Heusler HfCo2Sn (No. 225)
functional: DFT-LDA
total magnetic moment per atom: 0.29 μB/atom
expt.: saturation moment per atom 0.388 μB (at 4.2 or 5 K)

CsAgF6 (No. 148)
functional: r2SCAN meta-GGA
remark: doubtful
electron band mass: 4.04 m_0

Cu3Ni2AgIn2 (R3m)
functional: r2SCAN meta-GGA
DOS within ~0.2 eV of EF: 0.415 states/eV per atom

LaNbP2 (R-3m)
functional: r2SCAN-L
V/N: 20.7 Å3/atom

AgC4N3 (No. 46)
functional: HSE06+D3(BJ)
calculated minimum vertical band gap: 4.726 eV
median ħω of optical transitions: 8.299 eV

Sc2CI2 (P-3m1)
functional: DFT-LDA
remark: doubtful: it includes the strain energy of another functional's geometry
enthalpy of formation: -1.20 eV atom⁻¹

MgHg3S2Se2 (No. 160), -1% biaxial strain in the (0001) plane
functional: r2SCAN meta-GGA
calculated band gap: 0.00 eV

CrSi (P21/c), -1% uniaxial strain along [100]
functional: MGGAC
DOS within ~0.2 eV of EF: 0.563 states/eV per atom

PbSn4ZnSe6 (P2/m)
functional: DFT (PBEsol)
enthalpy of formation: -0.42 eV atom⁻¹

Mg2Al2O5 (No. 194)
functional: HSE06+BSE
reflectance at 589 nm: 7.833 %
index of refraction n for 589 nm light: 1.777

MgScAlTe4 (No. 82), -1% uniaxial strain along [110]
functional: HSE06 hybrid DFT
calculated band gap: 2.10 eV

Nb4MoSi3 (No. 140)
functional: r2SCAN meta-GGA
calculated band gap: 0.00 eV

InAl3P4 (No. 38), -1% biaxial strain in the (100) plane
functional: MACE-MPA-0 (machine-learned potential)
V/N: 21.8 Å3/atom

NiPd3Au3Al (No. 21)
functional: SG4
remark: doubtful: it includes the strain energy of another functional's geometry
energy per atom referenced to the C2/c atomic arrangement: -7.472 meV/atom

La2YScO6 (P21/c), +1.6% biaxial strain in the (001) plane
functional: r2SCAN meta-GGA
E_strained − E_unstrained: 5.931 meV/atom
average in-plane stress (tensile positive): 4.271 GPa

InGa6As3Sb4 (No. 160), -3% biaxial strain in the (0001) plane, other dimensions held
functional: DFT (PBEsol)
E_strained − E_unstrained: 22.54 meV/atom
average in-plane stress (tensile positive): -4.664 GPa

Sr2Au4AgSn3 (No. 115), +2% biaxial strain in the (001) plane
functional: r2SCAN meta-GGA
lattice parameter a: 4.825 Å
unit cell dimension c: 10.74 Å
mass per unit volume: 9.479 g cm⁻³
⟨dNN⟩: 2.885 Å
shortest Ag–X distance (X in the first shell): 2.755 Å
maximum first-shell Ag–neighbour separation r_max: 2.755 Å

CuMoO4 (No. 63), +0.8% uniaxial strain along [100]
functional: evGW0@r2SCAN
calculated band gap: 4.11 eV

C22H18B2 (P21/c), at 8 GPa
functional: rVV10
V/N: 7.1 Å3/atom
expt.: C22H18B2 (P21/c) at ambient pressure: volume 9.31 Å³/atom (108 K, diffraction)

Ti6NbWFe4 (No. 139)
functional: r2SCAN meta-GGA
V/N: 14.1 Å3/atom

CaGaSn (P63/mmc), at 2 GPa
functional: r2SCAN meta-GGA
remark: doubtful
DOS within ~0.4 eV of EF: 0.142 states/eV per atom

YSi2 (No. 15), on the lattice of NpSi2
functional: MS-B86bl
calculated band gap: 0.00 eV
expt.: unstrained YSi2 (phase not stated): band gap 0 eV (metallic, no gap)

V3N (No. 187)
functional: DFT-LDA
remark: doubtful: it includes the strain energy of another functional's geometry
enthalpy of formation: -0.62 eV atom⁻¹

Ca2La2Pd2CuAg (No. 8), at 0.5 GPa
functional: DFT-LDA
DOS within ~0.2 eV of EF: 0.705 states/eV per atom